First-principles data

Na₃Fe₄O₈ [P1, triclinic] was studied in r2SCAN+rVV10, where its volume equals 13.5 Å³/atom.
MnFeSiN3 [Cc] was studied in DFT (r2SCAN), where its volume equals 10.9 Å³/atom.
Co₈TiS₈ [Fm-3m, cubic] was studied in DFT (PBEsol), where its volume equals 14.1 Å³/atom.
Within DFT (r2SCAN), NaCrTiO₄ [P2/m, monoclinic] is found to have a volume of 11.8 Å³/atom.
Within DFT (PBE), Na₂MnFeH₆ [Fm-3m, cubic] is found to have a volume of 8.8 Å³/atom.
Ba₂CuNbO₆ [I4/mmm, tetragonal] was studied in DFT (r2SCAN), where its volume equals 13.6 Å³/atom.
Within DFT (PBE), FeOF [Pmn2₁, orthorhombic] is found to have a volume of 11.7 Å³/atom.
Within DFT (r2SCAN), Ti₂O [R3, rhombohedral] is found to have a volume of 12.1 Å³/atom.
Within DFT (r2SCAN), Be₂MoN₃ [P6₃/mmc, hexagonal] is found to have a volume of 8.6 Å³/atom.
Within DFT (r2SCAN), Rb₂CdCl₄ [I4/mmm, tetragonal] is found to have a volume of 31.6 Å³/atom.
Within DFT (r2SCAN), SiTeS [I212121] is found to have a volume of 28.7 Å³/atom.
SeOCl₂ [P-1, triclinic] was studied in r2SCAN+rVV10, where its volume equals 24.1 Å³/atom.
C₂N₄S₂ [P2₁/c, monoclinic] was studied in r2SCAN+D4, where its volume equals 16.4 Å³/atom.
Within DFT (r2SCAN), BaCd₂Zn₂ [I4/mmm, tetragonal] is found to have a volume of 24.9 Å³/atom.
Li₈Pb₃ [R-3m, rhombohedral] was studied in DFT (r2SCAN), where its volume equals 18.9 Å³/atom. When it is measured, the volume is 19.03 Å³/atom (diffraction).
ordered Ba₀.₅Sr₀.₅ThO₃ [R32, rhombohedral] was studied in DFT (r2SCAN), where its volume equals 17.9 Å³/atom.
Within r2SCAN+U, Co₃V₂O₈ [C2/m, monoclinic] is found to have a volume of 11.6 Å³/atom. Measurements on Co3V2O8 (Cmce) find a volume of 11.07 Å³/atom (diffraction).
TiCuSiP [P4/nmm, tetragonal] was studied in DFT (r2SCAN), where its volume equals 13.6 Å³/atom.
Within DFT (r2SCAN), LiTiAu2Sn2 [P-4m2] (no spin) is found to have a volume of 21.0 Å³/atom.
EuBiO₄ [C2/c, monoclinic] was studied in r2SCAN+rVV10, where its volume equals 13.5 Å³/atom.
Li₄V₃O₈ [P1, triclinic] was studied in r2SCAN+U, where its volume equals 9.1 Å³/atom.
Within DFT (r2SCAN), Rb2K2OF2 [Cmmm] is found to have a volume of 24.1 Å³/atom.
Within DFT (r2SCAN), LaMg3 [Fm-3m] is found to have a volume of 26.3 Å³/atom. As measured, it has a volume of 26.29 Å³/atom (diffraction).
NaMg₃InTe₅ [P2₁, monoclinic] was studied in r2SCAN+rVV10, where its volume equals 35.0 Å³/atom.